Na2AgSb (Cmcm, orthorhombic) by HSE06 with spin-orbit coupling -> calculated E_gap 1.00 eV
GaGeH3CO3 (R-3, rhombohedral) by HSE06 hybrid DFT -> calculated E_gap 5.46 eV
Ba2TaVO6 (I4/mmm) by PBE0 -> calculated E_gap 2.78 eV
elpasolite Cs2NaScF6 (Fm-3m, cubic) by DD-r²SCANH with spin-orbit coupling -> calculated E_gap 12.65 eV
Ag3Mg2AsO6 (C2/m, monoclinic) by HSE06 hybrid DFT -> calculated E_gap 2.17 eV
Ca2RuH6 (Fm-3m, cubic) by r²SCAN+rVV10 -> calculated E_gap 2.82 eV
K2Se3S22 (C2, monoclinic) by HSE06 hybrid DFT -> calculated E_gap 2.37 eV
BiMg16Si7O31F (R3m) by r²SCAN0 -> calculated E_gap 6.91 eV
Na4Mg2Sn6B9N9Se16 (P3m1, trigonal) by r²SCAN+rVV10 -> calculated E_gap 0.57 eV
CuZn10GaS12 (Cm, monoclinic) by r²SCANh -> calculated E_gap 2.06 eV
orthorhombic perovskite strontium hafnate (Pnma, orthorhombic) by GW (G₀W₀@r²SCAN) -> calculated E_gap 6.52 eV [expt.: SrHfO3 (Pnma): band gap = 6.1 eV (film, spectroscopic ellipsometry)]
MgCdSe2 (I-42d) by HSE06 hybrid DFT -> calculated E_gap 2.57 eV